Calculated properties

Compound  Symmetry  Functional  Atomic volume [Å³ per atom]  measured
BiNiO4 (bismuth nickel oxide)  I41md, No. 109  r²SCAN+U  11.7  -
CuSe  Cmcm  rev-vdW-DF2  19.9  CuSe (P63/mmc): volume 19.31 Å³/atom (diffraction)
Y-Au compound YAu2  Imma, No. 74  r2SCAN  21.7  -
Cs2SiSe2S  C2/m, No. 12  r²SCAN+rVV10  35.2  -
LiRhS2 (lithium rhodium sulfide)  P-3m1, No. 164  r2SCAN  15.7  -
Hf2TiN2  R-3m  r2SCAN  13.0  -
Zr-Cu-Ga compound Zr4CuGa  I422, No. 97  r2SCAN  19.6  -
ScRh3Ge2  P63/mmc  r2SCAN  15.1  -
Hf-Pd-Cu compound Hf2Pd3Cu  P4mm, No. 99  r2SCAN  16.4  -
Cu2HgGeTe2Se2  C2, No. 5  r2SCAN  25.9  -
InGaTeO6  P321, No. 150  r2SCAN  11.3  -
Sc3Se4 (scandium selenide)  R3m, No. 160  vdW-DF-cx  22.6  -
Bi3O2S3  I4/mmm, No. 139  HSEsol  20.1  volume 20.31 Å³/atom (diffraction)
CaTi4O9  P4/n  HSE06  12.7  -
Zr-Mn-Ga compound Zr3Mn2Ga6  Pmmn, No. 59  r2SCAN  17.0  -
TlPb2Se3 (thallium lead selenide)  Immm, No. 71  r²SCAN+rVV10  28.3  -